Calculated properties

Al3B3N5As (Amm2) by LAK -> density of states within about 0.4 eV of the Fermi level 0.097 states/eV per atom
NbSiC2 (P3m1, No. 156) by DFT (PBEsol) -> formation energy 0.03 eV/atom
TaV2N3 (P-6m2) by DFT (PBE) -> volume 9.5 Å³/atom
WReS4 (P-6m2, No. 187) by rev-vdW-DF2 -> volume 17.8 Å³/atom
PdTaNbS6, 2D sheet, +1% equibiaxial in-plane strain by DFT (PBE) -> work function 5.52 eV
HfTaSi (Pnma) by DFT (PBEsol) -> volume 17.2 Å³/atom
Ag6CSe (P-6m2, No. 187) by PET-OMAD-S (machine-learned potential) -> volume 17.1 Å³/atom
thortveitite (scandium disilicate) (C2/m, No. 12) by B3LYP -> calculated band gap 6.50 eV
AgCuIn2 (Pmm2, No. 25) by PET-MAD-S 1.6 (machine-learned potential) -> bulk modulus 66 GPa
AgCrSeTe (R3m, No. 160), -1.5% (0001) biaxial strain by DFT (PBE) (remark: doubtful: it includes the strain energy of another functional's geometry) -> energy relative to the unstrained cell 10.57 meV/atom
Ti3TlN (Pm-3m, No. 221) by DFT (r2SCAN) -> shear modulus (Hill average) 14.55 GPa, Young's modulus (Hill average) 42.41 GPa, elastic constant C11 168.7 GPa, elastic constant C12 163.3 GPa, elastic constant C44 36.58 GPa, Poisson's ratio (Hill average) 0.457
boron nitride (P63/mmc, No. 194), -1% (0001) biaxial strain by vdW-DF-C09 (remark: doubtful) -> hole mass (harmonic mean over directions) 1.091 m_e
PtNiSi2 (Pmc21), +1.6% biaxial strain in the (010) plane by CHGNet 0.3.0 (machine-learned potential) -> volume 14.0 Å³/atom
CoCuSi2 (Pmn21, No. 31), -0.75% (100) biaxial strain by DFT (PBE) -> density of states within about 0.2 eV of the Fermi level 0.369 states/eV per atom, energy relative to the unstrained cell 0.780 meV/atom
SnZr3Ge4 (P-43m, No. 215) by MACE-MPA-0 (machine-learned potential) (remark: without LO-TO splitting) -> highest zone-center phonon frequency 179 cm-1
CdAl2CGe (P3m1, No. 156), using the ZnAl2CGe cell parameters by TPSS -> density of states within about 0.2 eV of the Fermi level 0.468 states/eV per atom
ordered Sc0.8Al0.2N (C2/m, No. 12) by DFT (r2SCAN) -> volume 10.8 Å³/atom
ordered Hf0.2Ti0.8S0.6Se1.4 (P3m1, No. 156), -2.4% (0001) biaxial strain by r2SCAN+D3(BJ) -> volume 20.9 Å³/atom
manganese(II) telluride (P63/mmc, No. 194) by LDA (VWN) (remark: doubtful) -> density of states within about 0.2 eV of the Fermi level 0.464 states/eV per atom
HfTiNbN3 (I4mm), -1.5% biaxial strain in the (110) plane by DFT (PBEsol) -> lattice constant a 3.079 Å, lattice constant c 12.97 Å, density 9.759 g/cm³, mean distance to the nearest neighbour 2.101 Å, shortest distance from Ti to its first shell of neighbours 2.071 Å, longest distance from Ti to its first shell of neighbours 2.211 Å
ordered GaTe0.5Se0.25S0.25, 2D sheet, uniaxially strained by +2% along a shortest lattice vector by HSE06@PBE -> calculated band gap 2.10 eV
HfSi3C2Ge2 (P3m1, No. 156) by rev-vdW-DF2 -> density 5.801 g/cm³, mean distance to the nearest neighbour 2.081 Å, lattice constant a 3.166 Å, lattice constant c 14.25 Å, mean distance from the Hf site to its first shell of neighbours 2.362 Å
Zr3VN4 (Pm-3m, No. 221), -0.5% (001) biaxial strain by RPBE -> net magnetic moment 0.00 μB/atom
Ag2Li2PF (P4mm), at 10 GPa by DFT (LDA) -> lattice constant a 3.436 Å, lattice constant c 6.200 Å, density 6.344 g/cm³, mean distance to the nearest neighbour 2.118 Å, mean distance from the Li site to its 12 nearest neighbours 2.473 Å
B2NP (P3m1, No. 156) by PBE+D3(BJ) -> volume 9.8 Å³/atom
aluminum (Fm-3m, No. 225), R-3m before relaxation by PET-MAD-S 1.6 (machine-learned potential) -> shear modulus (Hill average) 31.16 GPa, Young's modulus (Hill average) 83.15 GPa, energy relative to the hcp structure -48.34 meV/atom; vs experiment: shear modulus = 26 GPa (typical value), Young's modulus = 72 GPa (fcc, 298 K)
hafnium monocarbide (Fm-3m, No. 225), using the TiC cell parameters by DFT (PBEsol) (remark: without LO-TO splitting) -> highest zone-center phonon frequency 661 cm-1
ordered GaTe0.5Se0.5 (R3m, No. 160) by DFT (LDA) -> calculated smallest direct gap 0.205 eV; vs experiment: GaTe0.5Se0.5 (alloy, monoclinic, C2/m): band gap = 1.8 eV (nanostructure, photoluminescence)
Pb7Si3 (R3m) by SevenNet-l3i5 (machine-learned potential) -> formation energy 0.36 eV/atom
Li2NbBiO6 (R3, No. 146), [0001] axis strained uniaxially by +1% by DFT (LDA) -> lattice constant a 5.289 Å, lattice constant c 14.11 Å, density 6.003 g/cm³, mean distance to the nearest neighbour 2.000 Å, shortest distance from Li to its first shell of neighbours 2.082 Å, longest distance from Li to its first shell of neighbours 2.280 Å
ordered Ca0.5Sr0.5HfO3 (P4/mmm, No. 123) by DFT (r2SCAN) (remark: doubtful) -> mean distance to the nearest neighbour 2.207 Å, lattice constant a 4.087 Å, lattice constant c 8.173 Å, mean distance from the Hf site to its 6 nearest neighbours 2.044 Å
Al4NPSb2 (R3m) by LAK -> density of states within about 0.2 eV of the Fermi level 0.144 states/eV per atom